DFT results

According to r²SCAN, RbAuBr4 [P2_1/c, no. 14] has a bulk modulus of 11 GPa. At the r²SCAN+U fit to orders, mean field level, MnFeO3 [Cc, no. 9] (transition: Néel) shows a mean-field Néel temperature T_N from energy mapping of 675 K. At the PBE level, V3CrSiB4 [Pmmn, no. 59] (NSP calculation) shows a formation energy per atom of -0.7 eV per atom. According to PBE, K3CrS4 [Fmm2, no. 42] has a magnetization M of 0.1 μB/atom. According to r²SCAN, Li3CrO4 [Pmn2_1, no. 31] has a transport spin polarization for the optimal current direction of 0.0 %, a largest altermagnetic band splitting of 0.00 eV, an average AM spin splitting of 0.000 eV and an energy gain of the most stable altermagnetic configuration over the lowest non-altermagnetic one of -11.5 meV per magnetic atom. At the r²SCAN level, Au2Sn2Bi [P6_3/mmc, no. 194] shows a density of 11.02 g/cm³, a decomposition energy (negative if stable) of 44 meV per atom, a cohesive energy (E_coh) of 3.19 eV per atom and a DOS at the Fermi level of 0.41 per eV per atom. According to r²SCAN, LaCm3O6 [P3m1, no. 156] has a formation energy per atom of -3.5 eV per atom. According to HSE06, LaFeTeO6 [P-31c] has a cell volume per atom of 14 Å³ per atom. According to r²SCAN, YNi4Cd [F-43m, no. 216] (remark: the magnetic order is undecided) has a magnetization M of 0.1 μB/atom. According to r²SCAN, UAsTe [I4/mmm, no. 139] has a max. atomic moment of 2.39 μ_B, a magnetization of 0.00 T, a magnitude of the spin polarization at the Fermi level of 0.0 % and an E(lowest non-FM order) − E(FM) of -5 meV per magnetic atom. Experiment gives it an ordered moment of 1.59 μB (for U, 4.2 K, neutron powder diffraction) and a saturation moment per atom of 0.43 μB (magnetization). At the G0W0 from r²SCAN level, RaHfO3 [Pm-3m, no. 221] (start: r²SCAN) shows a lowest direct Eg^QP (G0W0 from r2SCAN) of 5.79 eV and a r2SCAN-based G0W0 direct–fundamental gap difference of 0.10 eV. According to r²SCAN+U, FePO4 [P-1, no. 2] has a formation energy per atom of -2.2 eV per atom. Experiment gives FePO4 (phase not stated) a formation enthalpy of -1297 kJ/mol. At the HSE06 level, K3Bi2Cl9 [P321, no. 150] shows a computed band-gap energy of 4.1 eV. At the r²SCAN level, W2Re4B3 [Ibam, no. 72] shows a cell volume per atom of 12 Å³ per atom. According to r²SCAN+U, BaFe(SO4)2 [P-1, no. 2] has a formation energy per atom of -2.1 eV per atom. According to r²SCAN+U, FeHPO4·H2O [P2_1, no. 4] has a density of 2.65 g/cm³ and a decomposition energy (negative if stable) of 10 meV per atom. According to HSE06, Cu3BeI5 [P1, no. 1] has a computed min. direct gap of 3.59 eV. According to r²SCAN+rVV10, CrSeI [F-43m, no. 216] has a computed band-gap energy of 1.0 eV. At the DD-r²SCANH level, LiCaP7 [P2_13, no. 198] shows a lowest direct band-to-band transition energy minus band gap in DD-r2SCANH of 0.04 eV. According to r²SCAN, BaTiF5 [P2_12_12_1, no. 19] has a max. atomic moment of 0.68 μ_B, a magnetization of 0.00 T and an E(lowest non-FM order) − E(FM) of -1 meV per magnetic atom. According to r²SCAN+rVV10, LaCuTc2O6 [R32] has a formation energy per atom of -2.0 eV per atom. According to HSEsol, LiBaSb [P6_3/mmc, no. 194] has a magnetization M of 0.0 μB/atom. At the r²SCAN+D4 level, As2O3 [P-1, no. 2] shows a density of 3.81 g/cm³. In experiments on As2O3 (phase not stated), the density is 3.86 g/cm³ (printed as specific gravity). At the r²SCAN level, K2PbBi3 [R-3m, no. 166] shows a cell volume per atom of 36 Å³ per atom. According to r²SCAN+U, CoPt2IrO6 [Imma, no. 74] has a density of 11.01 g/cm³ and a DOS at the Fermi level of 0.171 per eV per atom. At the r²SCAN level, CuFe2AuTe4 [I-42m] shows a max. atomic moment of 3.35 μ_B, a magnetization of 0.00 T and an E(lowest non-FM order) − E(FM) of -308 meV per magnetic atom. At the PBEsol level, LiCo2H2 [P-3m1, no. 164] shows a density of 5.88 g/cm³ and a DOS at the Fermi level of 0.68 per eV per atom. At the r²SCAN+D4 level, SiHF3 [Pnma, no. 62] shows a cell volume per atom of 15 Å³ per atom. At the PBE level, ordered Ga0.5Al0.5F2 [F-43m, no. 216] shows a cell volume per atom of 38 Å³ per atom. According to r²SCAN+U, MnV2O5 [Cmcm, no. 63] has a formation energy per atom of -2.4 eV per atom. At the PBE level, MnRu4Si3 [Im-3m, no. 229] shows a cell volume per atom of 13 Å³ per atom. At the r²SCAN+rVV10 level, Na2Be4CP2 [I4/mmm] shows a cell volume per atom of 12 Å³ per atom.